Simulation summary

With RPBE, we obtain for tetragonal Cu2BaS2 (under uniaxial strain of -2% in the [100] direction) a calculated minimum direct band gap of 0.649 eV. In the lab, unstrained Cu2BaS2 (α, Pnma) shows a band gap of 2.3 eV.

Calculations on YNiSb (yttrium nickel antimonide) (F-43m, No. 216) with DFT-PBEsol yield a calculated minimum direct band gap of 1.324 eV.

Calculations on cubic strontium titanium trioxide with optB88-vdW yield a calculated minimum direct band gap of 2.200 eV. In the lab, SrTiO3 (Pm-3m) shows a smallest direct gap of 3.77 eV (cubic perovskite, single crystal, 300 K, spectroscopic ellipsometry).

Calculations on MgPb2O3 (magnesium lead oxide) (P4mm, No. 99) with HSE06@PBE yield a calculated minimum direct band gap of 2.866 eV.

Calculations on ScInGa2O6 (scandium indium gallium oxide) (R3, No. 146) with hybrid DFT (HSE06) yield a calculated minimum direct band gap of 4.675 eV.

With DFT-PBEsol, we obtain for Sc2S3 (C2/m) (+1% uniaxial strain along [010]) a calculated minimum direct band gap of 1.445 eV. Experimentally, unstrained Sc2S3 (Fddd) has a band gap of 2.78 eV.

With B3LYP, we obtain for LiCa2LaTi4O12 (I4/mmm) (at 4 GPa) a calculated minimum direct band gap of 3.812 eV.

With HSE06@PBE, we obtain for InAlO3 (R32) (on the lattice of GaAlO3) a calculated minimum direct band gap of 5.791 eV.